Calculated properties

Task: estimate the PET-OMat-S (machine-learned potential) result for IrPtSi2 (Pmn21, no. 31).
Answer: atomic volume 15 Å3/atom

Q: What does r²SCAN give for tetragonal scheelite BiVO4 (I41/a)?
A: The atomic volume is 13 Å3/atom.
Measurements on BiVO4 (Pbcn) find a volume of 13.51 Å³/atom (diffraction).

Q: What does GGA-PBE give for O6Sr2TiZr (Fm-3m, no. 225)?
A: The atomic volume is 13 Å3/atom.

Task: estimate the GGA-PBEsol result for ordered Si1.5Ge1.5N4 (Pm, no. 6).
Answer: atomic volume 11 Å3/atom

Task: estimate the GGA-PBE result for Pb3S2SnTe2 (P4/mmm, no. 123).
Answer: atomic volume 31 Å3/atom

Task: estimate the GFN1-xTB (tight binding) result for CGeSi2 (P-4m2, no. 115).
Answer: atomic volume 16 Å3/atom

Q: What does MACE-MPA-0 (machine-learned potential) give for ilmenite-type potassium metaantimonate?
A: The atomic volume is 16 Å3/atom.
In experiments on KSbO3 (R-3), the volume is 15.11 Å³/atom (diffraction).

Task: estimate the r²SCAN result for Ge2Si9Sn (Cm, no. 8).
Answer: atomic volume 22 Å3/atom